Al3PAs2 (Cm) by GFN1-xTB (tight binding) => bulk elastic modulus 69 GPa
Ti3SiO8 (Cmmm, no. 65), +3.6% shear strain between [010] and [100] by GFN1-xTB (tight binding) => m_h* (harmonic average over directions) 0.952 m0, E_strain 2.441 meV/atom, shear stress component 2.443 GPa
TaP (P-6m2, no. 187) by AM05 => computed electronic band gap 0.00 eV [observed: TaP (I41md): band gap 0 eV (metallic, no gap)]
PtSn2Hf2Se10 (P3m1, no. 156) by DFT (LDA) => average volume per atom 23.1 Å³/atom
anti-Ruddlesden-Popper Sr4Sb2O (I4/mmm) by DFT-PBEsol => average volume per atom 29.7 Å³/atom
Ta2ScAlO8 (P2, no. 3), at 4 GPa by DFT-PBEsol => maximum distance from Al to its first-shell neighbors 1.972 Å, relative volume change -1.892 %
ordered ZnS0.5Te0.5 (P-4m2, no. 115) by Stillinger-Weber (force field) => average volume per atom 24.2 Å³/atom
Sn3HfO8 (Pmmm, no. 47), +4.5% biaxial strain in the (010) plane, other dimensions held by HSE06@PBE => computed electronic band gap 2.41 eV
VNa3O4 (I-42m, no. 121), +0.8% biaxial strain in the (001) plane by r2SCAN0 => computed electronic band gap 6.58 eV
Fe2CoCu (I4/mmm) by WC (remark: doubtful: it includes the strain energy of another functional's geometry) => configurational energy (Pmmm ordering taken as zero) -14.34 meV/atom
ZrNb3O8 (Cmmm) by DFT (LDA) => average volume per atom 11.7 Å³/atom
CeAg2Ga2 (I4/mmm) by DFT-PBEsol => E_form -0.33 eV per atom
SnNi2Ho6 (Immm, no. 71) by DFT-PBE => average volume per atom 25.0 Å³/atom
Al5P3AsSb (R3m) by DFT (r2SCAN) => CBM effective mass 0.34 m0
Al2FeLaO6 (I-42m, no. 121) by DFT-PBEsol (remark: not the ground state; without LO-TO splitting) => highest Γ-point phonon frequency 771 cm-1
cubic spinel Ge3N4, +2% biaxial strain in the (111) plane, other dimensions held by PET-OMat-S (machine-learned potential) => E_strain 13.29 meV/atom, avg. in-plane stress (+ = tension) 9.872 GPa
rock salt PbTe by GW (G0W0 from PBE) => computed electronic band gap 0.96 eV [observed: band gap 0.19 eV (rock salt, 4 K, earlier experiment)]
KPbBr3 (Pm-3m), at 2 GPa by DFT-PBE => lattice parameter a 5.784 Å, ρ 4.171 g/cm³, mean nearest-neighbour distance 3.132 Å, average of the 12 shortest interatomic distances from the K site 4.090 Å
Ge2BiSb3Te8 (Cm, no. 8) by hybrid DFT (HSE06) => computed electronic band gap 0.00 eV
high quartz (SiO2) by RPBE => computed minimum direct band gap 5.769 eV [observed: SiO2 (P42/mnm): optical gap 8.75 eV (single crystal, 290 K, optical absorption threshold)]
VTaO5 (P4/nmm, no. 129) by DFT-PBE => computed minimum direct band gap 1.811 eV
CoIn2 (I4/mmm) by RPBE (remark: doubtful: it includes the strain energy of another functional's geometry) => E_form 0.32 eV per atom
CaHfCo5Ni5 (Cmm2) by SCAN (remark: doubtful: it includes the strain energy of another functional's geometry) => E_form -0.02 eV per atom
SiGe (P3m1) by PBEsol0 => computed minimum direct band gap 2.129 eV
Ga5P2As2Sb (Imm2) by DFT-PBEsol (remark: without LO-TO splitting) => highest Γ-point phonon frequency 345 cm-1
BiSb3S6 (R3m, no. 160) by PBE+D3 => lowest optical-branch frequency at the BZ center (negative for an imaginary mode) 19.73 cm-1
ε-FeSi (P213, no. 198), -3% uniaxial strain along [111] by HSEsol (remark: doubtful: the step to a band edge, which was taken from another method's bands, may not hold here) => computed electronic band gap 1.27 eV [observed: unstrained FeSi (B20 cubic chiral, P213): band gap 0.06 eV (single crystal, electrical resistivity)]
Al3CdPd2 (Fmm2, no. 42) by PET-OMat-S (machine-learned potential) => lowest optical-branch frequency at the BZ center (negative for an imaginary mode) 76.53 cm-1
Ni6Ba4SO16 (Fmm2, no. 42) by PBE+U => lattice parameter a 13.83 Å, b 13.85 Å, c-axis length 9.800 Å
Al4Cu2NiPt (Pmmm, no. 47), -1% biaxial strain in the (001) plane by PET-OMat-S (machine-learned potential) => average volume per atom 13.3 Å³/atom
cubic MoBaO3 by DFT-PBE => average volume per atom 13.4 Å³/atom
AlScIn2N4 (P3m1, no. 156) by GW (G0W0 from PBE) => computed electronic band gap 1.51 eV